First-principles data

SrRuO<sub>3</sub> (monostrontium ruthenate) (Cmcm, #63); r2SCAN; theoretical density: 6.47 g/cm3; formation energy ΔE<sub>cp</sub> relative to the most competing phases: 33 meV atom⁻¹; cohesion energy: 5.34 eV/atom; vs expt.: SrRuO3 (orthorhombic perovskite, Pnma): density = 6518 kg/m³
Lu<sub>2</sub>MgAl<sub>4</sub>HfO<sub>12</sub> (Pm, #6); HSE06 (remark: without LO-TO splitting); highest optical phonon frequency at Γ: 742 cm^-1
LiZn<sub>2</sub>InTe<sub>4</sub> (P222<sub>1</sub>, #17); r²SCAN+rVV10; shear modulus μ: 18 GPa; E-modulus: 46 GPa
CsNbTeO<sub>6</sub> (P312, #149); G0W0 with spin-orbit coupling; theoretical E<sub>g</sub>: 4.33 eV
K6Bi2O (Amm2), (001) surface; r2SCAN (remark: on the first side of (001), next to K and O); r2SCAN dissociative adsorption energy of H<sub>2</sub> (adjacent fragments): -0.92 eV
tetragonal Mn2Sb (P4/nmm); r2SCAN; E-modulus: 50 GPa
AlIr<sub>2</sub>O<sub>6</sub>(110) surface (P4<sub>2</sub>/mnm, #136); r2SCAN; workfunction: 6.45 eV
BaZn<sub>2</sub>(AsO<sub>4</sub>)<sub>2</sub> (R-3, #148); PBEsol; formation energy per atom: -1.73 eV/atom
KCaY(PO<sub>4</sub>)<sub>2</sub> (P6<sub>4</sub>, #172), ion: Mn2+; a hybrid's calculation of manganese's light (HSE06 ΔSCF on r²SCAN+U's structure, scaled to measurement); E<sub>em</sub>(Mn²⁺): 2.17 eV
CrCoAs (P-62m); r2SCAN; net magnetic moment μ: 1.42 μB/atom
Ti<sub>5</sub>N<sub>6</sub> (P3, #143); r2SCAN; theoretical density: 4.80 g/cm3; formation energy ΔE<sub>cp</sub> relative to the most competing phases: 46 meV atom⁻¹; cohesion energy: 6.50 eV/atom; total DOS at the Fermi energy: 0.25 per eV per atom
NaNb<sub>3</sub>N<sub>4</sub>(01-11) surface (P-3m1, #164); r2SCAN; surface energy: 1.40 J m⁻²
Y4AuS2 (Cmcm); r2SCAN; formation energy per atom: -1.61 eV/atom
Cd<sub>2</sub>ScTaO<sub>6</sub> (P2<sub>1</sub>/c, #14); HSE06; theoretical E<sub>g</sub> (direct): 4.23 eV
Th2GeSe (I41/amd), (105) surface; r²SCAN+rVV10; surface energy: 1.31 J m⁻²
Bi<sub>4</sub>Cu<sub>4</sub>O<sub>4</sub>S<sub>5</sub> (I4/mmm, #139); r²SCAN+rVV10, harmonic; r2SCAN wavenumber of the lowest Γ-point optical phonon (negative when imaginary): 10 cm^-1; maximum Γ-point phonon frequency ω<sub>max</sub> (r²SCAN, no non-analytic term correction): 538 cm^-1; lowest r2SCAN phonon frequency at zone-boundary points q = G/2 (negative if imaginary): 4 cm^-1; maximum phonon energy ħω_max (r²SCAN): 538 cm^-1
SrHf(BO<sub>3</sub>)<sub>2</sub> (R-3, #148); r²SCAN+U ΔSCF, scaled to measurement; predicted lowest Ce³⁺ 4f → 5d excitation energy: 4.04 eV
AuHg (R-3m, #166); r2SCAN; formation energy per atom: 0.10 eV/atom
RuIn<sub>2</sub>Sn (P4<sub>2</sub>/mnm, #136); r2SCAN; net magnetic moment μ: 0.00 μB/atom
Sc<sub>2</sub>Ti<sub>2</sub>O<sub>7</sub>(111) surface (C2/m, #12); r2SCAN; surface energy: 1.03 J m⁻²
TiAl<sub>2</sub> (C2/m, #12); r2SCAN; net magnetic moment μ: 0.00 μB/atom
Y<sub>5</sub>RhSn<sub>4</sub> (Cmcm, #63); r2SCAN; formation energy per atom: -0.83 eV/atom
CrNbSe<sub>5</sub>(100) surface (P2<sub>1</sub>/m, #11); r²SCAN+rVV10; workfunction: 4.93 eV
CaGe<sub>2</sub>S<sub>5</sub>(100) surface (Cmce, #64); r2SCAN; surface energy: 0.18 J m⁻²